At the HSE12 level, a sheet of InGa5Se2S4 (Cm, no. 8) (2 layers thick) shows a calculated minimum vertical band gap of 2.837 eV.
According to HSE06, the (10-10) surface of Ca2PbBr6 (P-31m) (6.3 Å film) has a calculated minimum vertical band gap of 4.487 eV.
At the r2SCAN+D4 level, CsHgBiF6 (cesium mercury bismuth fluoride) (P312, no. 149) shows a calculated minimum vertical band gap of 3.906 eV.
At the TASK level, the (100) facet of NaLiTe (sodium lithium telluride) (Pnma, no. 62) (11.4 Å slab) shows a calculated minimum vertical band gap of 3.770 eV.
According to r2SCAN+rVV10, the (001) facet of Ca2CdSb2 (calcium cadmium antimonide) (Pnma, no. 62) (8.7 Å slab) has a calculated minimum vertical band gap of 0.709 eV.
According to r²SCAN, Ga3N2P (P31m, no. 157) has a calculated minimum vertical band gap of 0.503 eV.
At the sX-LDA level, the (110) surface of CuSbS2 (C2/c) (14.7 Å film) shows a calculated minimum vertical band gap of 0.869 eV. When bulk CuSbS2 (Pnma) is measured, the smallest direct gap is 1.6 eV (300 K, optical absorption).
At the HSE06 level, the (001) surface of InAs (P42/mnm) (10.8 Å film) shows a calculated minimum vertical band gap of 0.875 eV. Experimentally, bulk InAs (cubic, F-43m) has a band gap of 0.36 eV (300 K).
At the HSE06 level, an ordered Ga0.2Al0.8As0.6Sb0.4(100) slab (I-4m2, no. 119) (8.3 Å slab) shows a calculated minimum vertical band gap of 1.718 eV.
According to HSE06+D3(BJ), a sheet of TiGeTe6 (C2/m, no. 12) (2 layers thick) has a calculated minimum vertical band gap of 0.730 eV and a directionally averaged hole effective mass (harmonic mean) of 0.222 m0.
According to r²SCAN, a sheet of ZrBrCl (R3m, no. 160) (1 monolayer) has a calculated minimum vertical band gap of 1.733 eV.
According to HSE12s, HfO2 (Pmn21) has a calculated minimum vertical band gap of 6.060 eV. As measured, HfO2 (monoclinic, P21/c) has a smallest direct gap of 5.61 eV (powder, 300 K, diffuse reflectance).
According to HSE06, a Li4CuNCl2(010) slab (Immm, no. 71) (14.7 Å slab) has a calculated minimum vertical band gap of 1.800 eV.
At the HSE06 level, Na3Sr2CaSb2Bi (Amm2, no. 38) shows a calculated minimum vertical band gap of 1.295 eV and a directionally averaged hole effective mass (harmonic mean) of 0.291 m0.
At the HSE06 level, Cs3K2AgSb2 (cesium potassium silver antimonide) (R-3m, no. 166) shows a calculated minimum vertical band gap of 1.943 eV.
According to HSE06, the (100) facet of Cd2HgTe3 (cadmium mercury telluride) (Pmn21, no. 31) (6.9 Å slab) has a calculated minimum vertical band gap of 1.917 eV.
According to r²SCAN, the (100) facet of SrGaAlS4 (strontium gallium aluminum sulfide) (P4/nbm, no. 125) (11.0 Å slab) has a calculated minimum vertical band gap of 3.342 eV.
At the GGA-PBEsol level, the (100) surface of KNa4I5 (Immm) (4.6 Å film) shows a calculated minimum vertical band gap of 3.550 eV.
According to rVV10, a sheet of KSnFI2 (P21/m, no. 11) (2 layers thick) has a calculated minimum vertical band gap of 2.555 eV.
At the r²SCAN level, a (010) film of ScBiS2 (scandium bismuth sulfide) (~7 Å slab cut parallel to {11-20} of the hexagonal parent structure, with Lu occupying the outermost Sc sites) shows a calculated minimum vertical band gap of 0.374 eV.
At the HSEsol level, a Zn3S2Te(100) slab (Imm2, no. 44) (9.9 Å slab) shows a calculated minimum vertical band gap of 3.035 eV.
According to r²SCAN, gamma-TeO2 has a calculated minimum vertical band gap of 3.672 eV. When TeO2 (alpha-TeO2 (paratellurite), P41212) is measured, the smallest direct gap is 3.79 eV (powder, diffuse reflectance spectroscopy).
At the r²SCAN level, an intermetallic SrAuBi(11-20) slab (P63mc, no. 186) (4.8 Å slab) shows a calculated minimum vertical band gap of 0.875 eV.
At the sX-LDA level, the (100) facet of CaY2As2 (calcium yttrium arsenide) (P4/mbm, no. 127) (7.8 Å slab) (remark: doubtful: the gap is so narrow that the bands may be crossed or inverted) shows a calculated minimum vertical band gap of 0.130 eV.
At the HSE06 level, the (010) surface of InAlN2 (Pna21) (16.6 Å film) shows a calculated minimum vertical band gap of 2.551 eV. In the lab, Al0.5In0.5N (alloy, wurtzite, P63mc) shows an optical gap of 2.56 eV (film, sputtered on sapphire, degenerate n-type 10^20-10^21 cm-3, Burstein-Moss shifted).
According to HSE06, the (110) facet of MgZn2Te3 (magnesium zinc telluride) (C2221, no. 20) (11.8 Å slab) has a calculated minimum vertical band gap of 2.811 eV.
At the GLLB-SC level, SrMg2I6 (C2/m) shows a calculated minimum vertical band gap of 6.010 eV.
According to HSE06, ordered CdS0.2Se0.8 (I-4m2, no. 119) has a calculated minimum vertical band gap of 1.553 eV.
At the LDA level, the (100) facet of K2PtSb2 (potassium platinum antimonide) (Cmcm, no. 63) (13.8 Å slab) (remark: doubtful: the cells may differ in a second way, such as a distortion that only some of them made, so their differences needn't come from the stated change) shows a calculated minimum vertical band gap of 0.554 eV.
According to PBEsol+D3, Cs2SnCl2I2 (I4/mmm, no. 139) has a calculated minimum vertical band gap of 1.519 eV. Experiment gives it an optical gap of 2.62 eV.
At the LDA level, the (010) facet of MgTe2 (magnesium telluride) (Pnnm, no. 58) (14.1 Å slab) shows a calculated minimum vertical band gap of 0.642 eV.
According to HISS, a Bi3SbTe6(010) slab (P21/m, no. 11) (4.3 Å slab) has a calculated minimum vertical band gap of 1.847 eV.